First-principles data

formula	symmetry	system	functional	result	experiment
Mn₆SbO₁₂(0001) surface	R3̄, rhombohedral	-	r2SCAN	surface energy 0.64 J/m²	-
Sn₂MgO₅	Cmcm, orthorhombic	start: r²SCAN	G₀W₀@r²SCAN	least direct gap by G0W0 from r2SCAN 4.64 eV; excess of the least direct gap over the band gap by G0W0 from r2SCAN 0.16 eV	-
Cu₅Pt₆As	C2/m, monoclinic	-	r2SCAN	formation energy -0.14 eV per atom	-
AlGa₃Ca₃	Imm2, orthorhombic	-	r2SCAN	bulk modulus 37 GPa	-
Zr₃₁GaN₃₂	Pm3̄m, cubic	-	r2SCAN	volume 12.0 Å³ per atom	-
pentaniobium trisilicide (Nb₅Si₃)	I4/mcm, tetragonal	(111) surface plane	r2SCAN	surface energy 2.69 J/m²	-
Ga₂₆ZrAs₂₇	F4̄3m, cubic	-	r2SCAN	formation energy -0.44 eV per atom	-
triclinic silver dimolybdate	-	-	HSE06	computed least direct gap 3.11 eV; computed band gap with spin-orbit coupling 3.03 eV	smallest direct gap 2.71 eV (diffuse reflectance), band gap 2.63 eV (diffuse reflectance)